{"compound": "monoclinic TiSn2Se6", "space_group": "No. 12", "method": "OFR2", "electronic density of states near the Fermi level (within about 0.2 eV) [states/eV per atom]": 0.165}
{"compound": "rhombohedral GaB4P5", "space_group": "No. 160", "method": "PBEsol", "lowest optical-branch frequency at the BZ center (negative for an imaginary mode) [cm-1]": 83.62}
{"compound": "tetragonal Sr3Al2O6", "space_group": "No. 139", "method": "MACE-MPA-0 (machine-learned potential)", "bulk modulus K [GPa]": 120}
{"compound": "cubic CdO", "space_group": "No. 223", "experiment": "CdO (Fm-3m): volume 12.94 Å³/atom (diffraction)", "method": "r2SCANh", "mean atomic volume [Å³/atom]": 20.1}
{"compound": "tetragonal AgScGeO4", "space_group": "No. 82", "method": "MACE-MPA-0 (machine-learned potential)", "Hill shear modulus [GPa]": 16.65, "Hill Young's modulus E_H [GPa]": 44.90, "single-crystal elastic constant C11 [GPa]": 66.19, "single-crystal elastic constant C12 [GPa]": 35.34, "single-crystal elastic constant C13 [GPa]": 42.24, "single-crystal elastic constant C33 [GPa]": 76.19}
{"compound": "monoclinic CuNiO2", "space_group": "No. 12", "system": "-1% isotropic strain within the (001) plane", "experiment": "CuNiO2 (phase not stated): band gap 2.4 eV (sol-gel film on p-Si)", "method": "HSE06", "remark": "doubtful", "calculated band-gap energy [eV]": 2.37}
{"compound": "orthorhombic ZrNiSi", "space_group": "No. 74", "method": "r²SCAN", "crystallographic density D_x [g/cm3]": 6.901, "mean distance to the closest neighbouring atom [angstrom]": 2.604, "a-axis lattice constant [angstrom]": 4.932, "b-axis lattice constant [angstrom]": 5.016, "c-axis lattice parameter [angstrom]": 6.926, "average distance from the Zr site to its 16 nearest neighbors [angstrom]": 2.933}
{"compound": "monoclinic HfSn2Se6", "space_group": "No. 12", "method": "HSE06", "calculated band-gap energy [eV]": 0.76}
{"compound": "tetragonal WIr4Al3", "space_group": "No. 123", "system": "lattice parameters set to WCu4Al3 values", "method": "PBEsol", "electronic density of states near the Fermi level (within about 0.2 eV) [states/eV per atom]": 0.291}
{"compound": "tetragonal V2AuCu", "space_group": "No. 123", "method": "PBEsol", "direction-averaged ρλ [10⁻¹⁶ Ω m²]": 7.022, "basal-plane ρλ [10⁻¹⁶ Ω m²]": 5.490, "ρ_0 × λ (∥ c) [10⁻¹⁶ Ω m²]": 15.88, "Voigt-Reuss-Hill Poisson ratio ν_VRH": 0.317, "aggregate compressional wave velocity V_P [km s⁻¹]": 5.274, "speed of sound (shear waves, polycrystal) [km s⁻¹]": 2.728}
{"compound": "Sr2AgAuAsPO8", "space_group": "Amm2", "method": "WC", "conduction-band effective mass [m₀]": 0.39}
{"compound": "tetragonal CuIn2AsS2", "space_group": "No. 119", "method": "r²SCAN", "remark": "without LO-TO splitting", "highest-frequency Γ mode without LO–TO splitting [cm-1]": 305}
{"compound": "ZrPtPd2", "space_group": "P4/mmm", "method": "HSE06", "bulk modulus K [GPa]": 205}
{"compound": "cubic TaRu3", "space_group": "No. 221", "method": "PBEsol", "mean atomic volume [Å³/atom]": 14.3}
{"compound": "monoclinic InGaB2N3Sb", "space_group": "No. 8", "method": "PBEsol", "remark": "without LO-TO splitting", "highest-frequency Γ mode without LO–TO splitting [cm-1]": 1267}
{"compound": "tetragonal Ti3Co2Cu", "space_group": "No. 123", "system": "+1.5% isotropic strain within the (001) plane", "method": "rMS-RPBEl", "net magnetic moment μ [Bohr magnetons per atom]": 0.17}